{"formula": "Pt7SnSb2(100) surface", "sg": "I4/mmm, tetragonal", "case": "7.9 Å thick layer", "xc": "r2SCAN+SOC", "remark": "doubtful: it includes the strain energy of another functional's geometry", "specific surface energy [J/m^2]": 1.3}
{"formula": "Cu2HgSnS2Te2", "sg": "Fmm2, orthorhombic", "case": "point defect In_Hg, 1 of 4 replaced", "xc": "r2SCAN+SOC", "near-Fermi-level density of states (DOS, window half-width ≈ 0.4 eV) [states/eV per atom]": 0.147}
{"formula": "TiNbPdZn", "sg": "P4mm, tetragonal", "xc": "HISS+SOC", "near-Fermi-level density of states (DOS, window half-width ≈ 0.2 eV) [states/eV per atom]": 0.545, "avg. Fermi velocity vF [10⁵ m/s]": 2.964}
{"formula": "majindeite (Mg2Mo3O8)", "case": "point defect Si_O (next to 2 Mg and 2 Mo), 1 of 16 replaced", "xc": "LDA", "remark": "doubtful: it includes the strain energy of another functional's geometry", "substitution energy [eV]": 4.8}
{"formula": "Hf3ZrC2N2", "sg": "R3m, rhombohedral", "xc": "PBEsol", "formation energy [eV atom⁻¹]": -1.5}
{"formula": "Ta2AlC MAX phase", "sg": "P63/mmc", "case": "(10-10) surface, 13.3 Å film", "xc": "HSEsol+SOC", "near-Fermi-level density of states (DOS, window half-width ≈ 0.2 eV) [states/eV per atom]": 0.320}
{"formula": "ScF3", "sg": "R-3c", "case": "neutral Sc vacancy, 32-atom cell, F-rich", "xc": "PBEsol", "formation energy [eV]": 3.4}
{"formula": "GdPtSi", "case": "(110)-oriented film, about 7 Å thick, with nickel in place of the outermost platinum", "xc": "PBEsol", "near-Fermi-level density of states (DOS, window half-width ≈ 0.2 eV) [states/eV per atom]": 0.808, "spin polarisation near the Fermi level [%]": -4.42, "maximum site-projected spin moment [μB]": 7.004}
{"formula": "SrPdAuGa2", "sg": "Cmme, orthorhombic", "case": "neutral point defect Pd_Ga (4-fold site), 30-atom cell, chemical potentials of the pure elements", "xc": "MACE-MPA-0 (machine-learned potential)", "formation energy [eV]": 0.1}
{"formula": "fluorite neptunia", "xc": "PBEsol", "atomic volume [Å³/atom]": 13, "expt.": "volume = 13.37 Å³/atom (diffraction)"}
{"formula": "Ta2NiGe(100) surface", "sg": "P2_1/m, monoclinic", "case": "9.6 Å thick layer", "xc": "r2SCAN+rVV10", "electron work function [eV]": 3.7}
{"formula": "ordered AlP0.5As0.5", "sg": "R-3m, rhombohedral", "case": "neutral point defect V_As, 32-atom cell, chemical potentials of the pure elements", "xc": "PBEsol", "formation energy [eV]": 1.1}
{"formula": "Pd2NiZn", "sg": "Fm-3m, cubic", "case": "point defect Pt_Pd, 1 of 16 replaced", "xc": "PBEsol", "near-Fermi-level density of states (DOS, window half-width ≈ 0.4 eV) [states/eV per atom]": 1.239, "spin polarisation near the Fermi level [%]": -44.83, "net magnetic moment of the simulation cell (spin only) [μB]": 4.645, "maximum site-projected spin moment [μB]": 0.518}
{"formula": "YAsTe(001) surface", "sg": "Pnma, orthorhombic", "case": "6.0 Å thick layer", "xc": "LDA", "calculated electronic band gap [eV]": 0.0}
{"formula": "RhCo3N", "sg": "Pm-3m, cubic", "case": "point defect O_N, 1 of 8 replaced", "xc": "r²SCAN", "substitution energy [eV]": -0.8}
{"formula": "ordered Sn0.5Ge0.5N", "sg": "Ima2, orthorhombic", "case": "point defect Al_Sn, 1 of 8 replaced", "xc": "PBEsol", "remark": "doubtful", "net magnetic moment of the simulation cell (spin only) [μB]": 0.185, "maximum site-projected spin moment [μB]": 0.010}
{"formula": "IrSn", "sg": "P-3m1, trigonal", "case": "point defect Ge_Ir, 1 of 18 replaced", "xc": "HISS", "near-Fermi-level density of states (DOS, window half-width ≈ 0.4 eV) [states/eV per atom]": 0.300}
{"formula": "LuNiIn2", "sg": "Cmcm, orthorhombic", "xc": "MACE-MPA-0 (machine-learned potential)", "θD from elastic constants [K]": 218.7}
{"formula": "KNaTl2O2(010) surface", "sg": "Cm, monoclinic", "case": "7.1 Å thick layer", "xc": "WC", "E_vac − E_CBM [eV]": 1.9}
{"formula": "V3Cr2", "sg": "I4/mmm", "case": "(001) surface, 21.8 Å film", "xc": "optB86b-vdW", "electron work function [eV]": 4.2}
{"formula": "RhCuAl2", "sg": "Fm-3m, cubic", "xc": "HSE06", "near-Fermi-level density of states (DOS, window half-width ≈ 0.4 eV) [states/eV per atom]": 0.307}
{"formula": "K8Au4P2BiSb", "sg": "Imm2, orthorhombic", "xc": "LDA", "me* [m_0]": 0.34}
{"formula": "Fr2ScInCl6", "sg": "Fm-3m", "case": "(110) surface, 7.7 Å film", "xc": "r²SCAN", "ionization energy [eV]": 6.5}
{"formula": "SrSi2-type barium silicide", "case": "point defect Be_Si, 6.25% Be doping", "xc": "HSE06", "remark": "doubtful: a hybrid seldom loses a moment, so this one has probably kept a false state from its start", "calculated HOMO-LUMO gap [eV]": 0.164, "net magnetic moment of the simulation cell (spin only) [μB]": 0.000, "maximum site-projected spin moment [μB]": 0.000}